First-principles data

PdBaH6 [R-3m]; HSE06; calculated smallest direct gap: 3.390 eV
AuRuF6 [R-3]; MACE-MPA-0 (machine-learned potential) (remark: not the ground state); volume: 16 Å³/atom
ZnBeSe2 [P-4m2], -2% uniaxial strain along [001]; HSE06; calculated band gap: 3.5 eV
InCd3 [Pm-3m]; r2SCAN+SOC; volume: 23 Å³/atom
CsAgC2 [C2/m]; mBEEF; volume: 31 Å³/atom
Cd2CaGeSi [I4mm]; GGA-PBEsol; calculated band gap: 0.0 eV
CuSrO6I [P312]; r²SCAN; largest spin moment on one atom: 1.018 μB
BiAgOTe [P4/nmm], +0.75% shear strain between [001] and [110]; r²SCAN; mean distance to the nearest neighbour: 2.626 Å; shortest distance from Ag to its first shell of neighbours: 2.886 Å; longest distance from Ag to its first shell of neighbours: 2.908 Å
AlMo [P63/mmc]; PBEsol+DMFT; largest lasting moment of a d shell in the paramagnet: 0.120 μB; largest instantaneous moment of a d shell: 1.772 μB; mass enhancement of the quasiparticles: 1.136
CrTi5 [P4/mmm]; PET-OMat-S (machine-learned potential); volume: 16 Å³/atom
IrRuLa4 [Cmmm]; GGA-PBEsol; volume: 32 Å³/atom
Ba2SrRuO6 [I4/m]; GGA-PBEsol (remark: not the ground state); lowest optical phonon at the zone centre (negative if imaginary): 23.54 cm⁻¹
ZnC2N2S2 [C2/m]; r2SCAN+rVV10; density: 2.565 g/cm³; mean distance to the nearest neighbour: 1.412 Å; lattice constant a: 10.44 Å; lattice constant b: 3.808 Å; lattice constant c: 6.055 Å; β of the conventional cell: 102.6 °
VZrHf2N4 [P-6m2]; PET-MAD-S 1.6 (machine-learned potential); elastic constant C44: 148.0 GPa; Poisson's ratio (Hill average): 0.221; longitudinal speed of sound in a polycrystal: 6.788 km/s; transverse speed of sound in a polycrystal: 4.062 km/s; elastic Debye temperature: 604.0 K
CuNbO3 [C2/m], -1% biaxial strain in the (001) plane; MACE-MPA-0+D3(BJ) (machine-learned potential); volume: 14 Å³/atom; vs lab value: unstrained CuNbO3 (C2/m): volume = 13.54 Å³/atom (diffraction)
AlGa2AsTe3 [Cm]; r²SCAN; lattice constant a: 13.77 Å; lattice constant b: 4.127 Å; lattice constant c: 7.219 Å; density: 5.116 g/cm³; mean distance to the nearest neighbour: 2.542 Å; β of the conventional cell: 98.88 °
ScYCa4S6 [C2/m], on the lattice of Ca4YScSe6; BEEF-vdW; calculated band gap: 0.0 eV
Ti2GaN [R-3m], at 5 GPa; GGA-PBEsol; density of states within about 0.2 eV of the Fermi level: 0.391 states/eV per atom; mean Fermi velocity: 3.529 10⁵ m/s
MnGeF6 [P-1]; r²SCAN; transverse speed of sound in a polycrystal: 2.568 km/s; elastic Debye temperature: 358.0 K
B4P2AsSb [R3m]; N12-SX; calculated band gap: 0.9 eV
Zn2AgZr [F-43m]; HSE06; calculated band gap: 0.0 eV
ZrIrCoAl [F-43m], +1.2% biaxial strain in the (001) plane; HSE06; density of states within about 0.2 eV of the Fermi level: 0.210 states/eV per atom; spin polarisation near the Fermi level: 100 %; largest spin moment on one atom: 1.627 μB; energy relative to the unstrained cell: 3.472 meV/atom; mean in-plane stress, positive in tension: 3.106 GPa
Sn2Ge2SSe3 [R3m], -0.75% uniaxial strain along [11-20]; r²SCAN (remark: without LO-TO splitting); top optical phonon: 243 cm-1
Zr4V3CrGe4 [C2/m], at 5 GPa; PET-OMAD-S (machine-learned potential) (remark: without LO-TO splitting); top optical phonon: 312 cm-1
Lu4N2Te2Se [C2/m]; r2SCAN+D3(BJ); hole mass (harmonic mean over directions): 0.332 m_e
AlCuHf [P4/nmm], on the lattice of HfCuSn; optPBE-vdW; density of states within about 0.2 eV of the Fermi level: 0.767 states/eV per atom
Lu2CaSbN [P4/mmm], on the lattice of CaLa2SbN; GGA-PBEsol; density of states within about 0.2 eV of the Fermi level: 0.897 states/eV per atom; Drude plasma energy (mean over directions): 4.764 eV; Drude plasma energy (in the basal plane): 4.510 eV; Drude plasma energy (along c): 5.236 eV; resistivity times mean free path, ρλ (mean over directions): 11.11 10⁻¹⁶ Ω m²; resistivity times mean free path, ρλ (in the basal plane): 11.89 10⁻¹⁶ Ω m²
Al2NiCo [Pmc21]; GGA-PBEsol; volume: 12 Å³/atom
NbRu4Mo [P-6m2]; GGA-PBEsol; phonon-limited resistivity at 300 K: 15 μΩ cm
CuAg4NCl2 [Immm]; GGA-PBEsol (remark: without LO-TO splitting); top optical phonon: 810 cm-1
TlCd2PN4 [Pmn21]; WC (remark: doubtful: it includes the strain energy of another functional's geometry); energy of formation: 0.1 eV/atom
Sr3Al2As4 [C2/c]; r²SCAN; energy of formation: -1.2 eV/atom